Compound, Symmetry, Theory, Remark, Result, experiment
orthorhombic Al3P2As, Imm2, PET-OMAD-S+D3(BJ) (machine-learned potential), -, shear modulus (Hill average) 39.55 GPa; Young's modulus (Hill average) 102.2 GPa; Poisson's ratio (Hill average) 0.292; Vickers hardness (empirical estimate) 5.972 GPa; longitudinal speed of sound in a polycrystal 6.790 km/s; transverse speed of sound in a polycrystal 3.683 km/s, -
monoclinic SnSiO4, P2, MACE-MPA-0 (machine-learned potential), -, shear modulus (Hill average) 19.12 GPa; Young's modulus (Hill average) 48.48 GPa; Poisson's ratio (Hill average) 0.268; longitudinal speed of sound in a polycrystal 3.910 km/s; transverse speed of sound in a polycrystal 2.202 km/s; elastic Debye temperature 297.1 K, -
fcc palladium, -, MACE-MPA-0 (machine-learned potential), -, shear modulus (Hill average) 46.29 GPa; Young's modulus (Hill average) 125.1 GPa; elastic constant C11 170.7 GPa; elastic constant C12 125.5 GPa; elastic constant C44 74.49 GPa, "shear modulus 43 GPa (polycrystal, coarse-grained, fully dense), Young's modulus 124 GPa (fcc), C11 227.1 GPa (single crystal, 300 K), C12 176 GPa (cubic, single crystal, 298 K, adiabatic), C44 71.73 GPa (cubic, single crystal, 300 K)"
orthorhombic yttrium tantalate (YTaO4), Cmmm, SevenNet-l3i5 (machine-learned potential), -, shear modulus (Hill average) 72.29 GPa; Young's modulus (Hill average) 190.2 GPa; Poisson's ratio (Hill average) 0.316; longitudinal speed of sound in a polycrystal 6.296 km/s; transverse speed of sound in a polycrystal 3.269 km/s; elastic Debye temperature 455.7 K, "YTaO4 (P2/c): Young's modulus 182 GPa (film, nanoindentation)"
orthorhombic NaY2CuS4, Cmcm, PET-MAD-S 1.6 (machine-learned potential), -, shear modulus (Hill average) 33.46 GPa; Young's modulus (Hill average) 83.55 GPa, -
tetragonal Fe3Co2Cu7, P-4m2, MACE-MPA-0 (machine-learned potential), -, shear modulus (Hill average) 60.42 GPa; Young's modulus (Hill average) 159.3 GPa; elastic constant C11 189.6 GPa; elastic constant C12 115.7 GPa; elastic constant C13 130.6 GPa; elastic constant C33 183.1 GPa, -
trigonal Pb6SSe3Te2, P3m1, MACE-MPA-0 (machine-learned potential), -, shear modulus (Hill average) 21.37 GPa; Young's modulus (Hill average) 54.81 GPa; Poisson's ratio (Hill average) 0.283; longitudinal speed of sound in a polycrystal 3.008 km/s; transverse speed of sound in a polycrystal 1.656 km/s; elastic Debye temperature 174.2 K, -
hexagonal MoZrN2, P-6m2, MACE-MPA-0 (machine-learned potential), doubtful: it relaxed to a cell whose proportions differ from the given one's by over 8%, shear modulus (Hill average) 88.79 GPa; Young's modulus (Hill average) 235.1 GPa; elastic constant C11 383.1 GPa; elastic constant C12 214.5 GPa; elastic constant C13 170.6 GPa; elastic constant C33 228.4 GPa, -
tetragonal In2AsSb, P-4m2, GGA-PBEsol, doubtful, shear modulus (Hill average) 20.82 GPa; Young's modulus (Hill average) 54.59 GPa; elastic constant C11 77.89 GPa; elastic constant C12 29.09 GPa; elastic constant C13 37.93 GPa; elastic constant C33 68.12 GPa, -
orthorhombic Mg2Hg3Te5, Imm2, MACE-MPA-0 (machine-learned potential), -, shear modulus (Hill average) 13.75 GPa; Young's modulus (Hill average) 36.52 GPa; Poisson's ratio (Hill average) 0.328; longitudinal speed of sound in a polycrystal 3.009 km/s; transverse speed of sound in a polycrystal 1.524 km/s; elastic Debye temperature 153.8 K, -
trigonal TiHfCN, P3m1, PET-OMat-S (machine-learned potential), -, shear modulus (Hill average) 60.85 GPa; Young's modulus (Hill average) 166.5 GPa; elastic constant C11 382.3 GPa; elastic constant C12 130.0 GPa; elastic constant C13 70.77 GPa; elastic constant C33 601.5 GPa, -
L12-ordered Fe3Pd, -, SevenNet-l3i5 (machine-learned potential), -, shear modulus (Hill average) 24.81 GPa; Young's modulus (Hill average) 70.34 GPa; elastic constant C11 150.9 GPa; elastic constant C12 138.5 GPa; elastic constant C44 56.34 GPa; Poisson's ratio (Hill average) 0.418, -